First-principles data

formula & space group & observed & functional & remark & net magnetic moment [μB/atom] \\
\hline
AsSi3Te6 & P2_1/m & - & r2SCAN+rVV10 & - & 0.00 \\
La36O72SbW5 & P-1 & - & GGA-PBEsol & - & 0.00 \\
Ag16Hg8S24Se8Sn7W & Cm & - & r2SCAN+rVV10 & the magnetic order is undecided & 0.01 \\
B16Co5 & Pmma & - & r²SCAN & - & 0.00 \\
CrCuS4V & Imma & - & r²SCAN & - & 0.58 \\
Na2O10Sm2Ti3 & I4/mmm & - & r²SCAN & 4f moments left out & 0.00 \\
Pb2ZnMnO6 & R3 & - & HSE & - & 0.50 \\
CaGeNi & P2_1/c & - & revTPSS & - & 0.00 \\
SrIr2P2 & P3221 & - & r²SCAN & - & 0.00 \\
SrNd63 & Fm-3m & - & r²SCAN & 4f moments left out & 0.00 \\
O8PdSc4 & Cmmm & - & r2SCAN+U+rVV10 & - & 0.00 \\
Fe2Si2Th & I4/mmm & - & r²SCAN & - & 0.00 \\
GaNbZn2 & P4/mmm & - & r2SCAN+rVV10 & - & 0.00 \\
Au5Pd7 & C2/m & - & OFR2 & - & 0.00 \\
O9S2Sb2 & P4_12_12 & - & r2SCAN+rVV10 & - & 0.00 \\
ZrV2O7 & Pa-3 & - & r²SCAN & - & 0.00 \\
Al2AuGd & Cmcm & - & r²SCAN & - & 0.00 \\
AsCo2Te2 & P6_3/mmc & - & r²SCAN & - & 0.00 \\
Cu2In2S5Zn & I-42d & - & r2SCAN+rVV10 & - & 0.00 \\
FeRh3Ti8 & P4/mmm & - & r²SCAN & the magnetic order is undecided & 0.01 \\
Cu16MgO24Sr7 & C2 & - & r2SCAN+U & - & 0.00 \\
Ho2Mn2O7 & Fd-3m & saturation moment per atom = 1.127 μB (powder, SQUID saturation magnetisation at 5 K) & r2SCAN+rVV10 & 4f moments left out; the magnetic order is undecided & 0.55 \\
Bi2O5Sr2 & Pnma & - & r²SCAN & - & 0.00 \\
Ga2SiS & I-42d & - & r²SCAN & - & 0.00 \\